DFT results

## γ-TiAl
LDA results
unit-cell edge length a: 2.766 Å
c-axis lattice parameter: 4.001 Å
lab value: TiAl (tetragonal P4/mmm): a = 2.826, c = 4.074 Å (phase in multiphase Dy-doped Ti-Al alloy, XRD Rietveld refinement)

## TbB<sub>4</sub> (space group P4/mbm)
PBE+D3 results
unit-cell edge length a: 7.063 Å
c-axis lattice parameter: 3.998 Å
lab value: a = 7.12, c = 4.042 Å (ThB4 type, single crystal, neutron diffraction)

## La<sub>4</sub>FeSb<sub>2</sub>S<sub>10</sub> (space group Pbcm)
r2SCAN results
unit-cell edge length a: 15.109 Å
b: 7.679 Å
c-axis lattice parameter: 13.352 Å
lab value: a = 15.066, b = 7.59, c = 13.341 Å (293 K, diffraction, on the paper's own axes)

## 1T-VSe<sub>2</sub>
SCAN results
unit-cell edge length a: 3.405 Å
c-axis lattice parameter: 6.348 Å
lab value: a = 3.356, c = 6.15 Å (C6)

## In<sub>6</sub>S<sub>7</sub> (space group P2<sub>1</sub>/m)
AM05 results
unit-cell edge length a: 9.091 Å
b: 3.886 Å
c-axis lattice parameter: 17.245 Å
beta: 101.90 deg
lab value: a = 9.088 Å (on the paper's own axes)

## CeOs4P12 (space group Im-3)
PBEsol results
unit-cell edge length a: 8.046 Å
lab value: a = 8.063 Å (filled skutterudite, LaFe4P12 type)

## farringtonite Mg3(PO4)2 (space group P21/c)
HSEsol results
unit-cell edge length a: 5.058 Å
b: 8.175 Å
c-axis lattice parameter: 8.804 Å
beta: 120.81 deg
lab value: a = 5.075, b = 8.236, c = 8.831 Å (powder XRD, on the paper's own axes)

## Ta4AlC3 (space group P63/mmc)
HSEsol results
unit-cell edge length a: 3.103 Å
c-axis lattice parameter: 23.988 Å
lab value: a = 3.108, c = 24.057 Å (polycrystal, XRD)

## ErPdSb (space group F-43m)
r2SCAN results
unit-cell edge length a: 6.518 Å
lab value: a = 6.472 Å (single crystal, single-crystal X-ray diffraction)

## orpiment (As<sub>2</sub>S<sub>3</sub>)
vdW-DF2 results
unit-cell edge length a: 4.579 Å
b: 10.212 Å
c-axis lattice parameter: 12.669 Å
beta: 110.81 deg
lab value: a = 4.22, b = 9.57, c = 11.46 Å (monoclinic layered orpiment, powder XRD, on the paper's own axes)

## antifluorite Be<sub>2</sub>B
MS2 results
unit-cell edge length a: 4.556 Å
lab value: a = 4.661 Å (fluorite type)

## Na<sub>2</sub>Zn<sub>3</sub>(SeO<sub>3</sub>)<sub>4</sub> (space group C2/c)
BEEF-vdW results
unit-cell edge length a: 12.745 Å
b: 6.822 Å
c-axis lattice parameter: 14.971 Å
beta: 89.93 deg